DFT results

| crystal | symmetry | case | method | remark | result | experimental value |
|---|---|---|---|---|---|---|
| AuAgBa2O4 | C2/m | - | CAM-B3LYP | - | calculated smallest direct gap 5.882 eV; shear modulus (Hill average) 26.08 GPa; Young's modulus (Hill average) 70.58 GPa; Poisson's ratio (Hill average) 0.353; longitudinal speed of sound in a polycrystal 3.945 km/s; transverse speed of sound in a polycrystal 1.879 km/s | - |
| InCoSc2 | P4/mmm | -1% biaxial strain in the (100) plane | HSE | without LO-TO splitting | highest zone-center phonon 265 cm-1 | - |
| ordered Ge0.125Si0.875 | P-43m | +2.4% uniaxial strain along [111] | B1WC | - | calculated band gap 1.0 eV | - |
| IrGe2 | Pnnm | - | r2SCAN-L | - | density of states within about 0.2 eV of the Fermi level 0.413 states/eV per atom | - |
| AgYLaSc | P4mm | - | PET-OMat-S (machine-learned potential) | - | lowest optical phonon at the zone centre (negative if imaginary) 72.56 cm⁻¹ | - |
| Zn2CdTe3 | Cc | +1.5% biaxial strain in the (001) plane, other dimensions held | GGA-PBEsol | - | calculated smallest direct gap 0.819 eV | - |
| CdPb2I6 | P-31m | -2.25% biaxial strain in the (0001) plane, other dimensions held | PET-OMAD-S+D3(BJ) (machine-learned potential) | - | energy relative to the unstrained cell 5.359 meV/atom; mean in-plane stress, positive in tension -1.107 GPa | - |
| purple plague (AuAl2) | Fm-3m | +2.4% biaxial strain in the (001) plane | GGA-PBEsol | without LO-TO splitting | highest zone-center phonon 285 cm-1 | - |
| PdPtTi4 | P4/mmm | - | r²SCAN | - | lowest optical phonon at the zone centre (negative if imaginary) 92.35 cm⁻¹ | - |
| GaRbBr3 | C2/m | - | GGA-PBEsol | - | electron effective mass 0.67 m_e | - |
| ordered Mg1.5Zn0.5CuO3 | Pm | - | rVV10 | - | volume 12 Å³/atom | - |
| SnAg2Ca | Fm-3m | - | HSE | doubtful | mean Fermi velocity 10.71 10⁵ m/s | - |
| Cd2MgSTe2 | I-4m2 | - | GGA-PBEsol | - | bulk modulus 45 GPa | - |
| InB4As2P3 | R3m | - | MACE-MPA-0 (machine-learned potential) | doubtful: it relaxed to a cell whose proportions differ from the given one's by over 8%; without LO-TO splitting | highest zone-center phonon 596 cm-1 | - |
| β-gallium sesquiselenide | - | -0.8% biaxial strain in the (001) plane | GGA-PBEsol | - | volume 24 Å³/atom | unstrained Ga2Se3 (Cc): volume 24.56 Å³/atom (diffraction) |
| Hf2MoAu | P4/mmm | - | LDA | - | density of states within about 0.2 eV of the Fermi level 0.726 states/eV per atom; mean Fermi velocity 4.333 10⁵ m/s | - |
| Sn2RbCsO3 | R-3m | -1.6% biaxial strain in the (10-10) plane | LDA | - | energy relative to the unstrained cell 2.533 meV/atom; mean in-plane stress, positive in tension -1.114 GPa | - |
| AlCdAuS3 | Cm | - | GGA-PBEsol | without LO-TO splitting | highest zone-center phonon 469 cm-1 | - |
| Bi2Au3KRb2 | R-3m | - | HSE12s | - | calculated band gap 1.5 eV | - |
| BiSbO3 | Pna21 | -3% uniaxial strain along [100] | GGA-PBEsol | without LO-TO splitting | highest zone-center phonon 636 cm-1 | - |
| AlAu2Ti | P6_3/mmc | - | vdW-DF2 | - | density of states within about 0.2 eV of the Fermi level 0.909 states/eV per atom | - |
| ordered TaW0.5Mo1.5 | P4/mmm | - | r2SCAN-L | - | density of states within about 0.2 eV of the Fermi level 0.479 states/eV per atom | - |
| Li5InO4 | P2/m | - | SevenNet-l3i5 (machine-learned potential) | without LO-TO splitting | highest zone-center phonon 599 cm-1 | - |
| HgAg2Br2I2 | P1 | - | GGA-PBEsol | - | hole mass (harmonic mean over directions) 0.469 m_e; shear modulus (Hill average) 5.09 GPa; Young's modulus (Hill average) 13.62 GPa; Poisson's ratio (Hill average) 0.339; longitudinal speed of sound in a polycrystal 1.878 km/s | - |
| SrSiO3 | Pm-3m | at 10 GPa | BLYP | - | lowest optical phonon at the zone centre (negative if imaginary) 251.7 cm⁻¹; mean electronic relative permittivity 3.845; long-wavelength refractive index (mean over directions) 1.961; birefringence (extraordinary less ordinary index) 0.000 | SrSiO3 (monoclinic) at ambient pressure: refractive index 1.637 (at 589 nm, larger of two listed indices) |
| ordered ZnS0.2Se0.8 | I-4m2 | - | PET-MAD-S 1.6 (machine-learned potential) | - | volume 22 Å³/atom | - |
| NiBaO2 | Cmcm | - | r²SCAN | - | volume 16 Å³/atom | volume 15.58 Å³/atom (diffraction) |
| WTa5 | P4/mmm | - | HSE | - | volume 18 Å³/atom | - |
| YPtP | P-6m2 | - | r²SCAN | - | density of states within about 0.2 eV of the Fermi level 0.361 states/eV per atom; mean Fermi velocity 5.574 10⁵ m/s | - |
| TaIrGe | F-43m | - | r²SCAN | - | calculated smallest direct gap 2.005 eV | - |
| HgSbOSe | C2 | - | r2SCAN0 | - | calculated smallest direct gap 2.691 eV | - |
| TaSbO5 | P4/n | - | r2SCAN+D3(BJ)-ATM | - | hole mass (harmonic mean over directions) 2.634 m_e; highest zone-centre vibration of the computed cell 913.0 cm⁻¹ | - |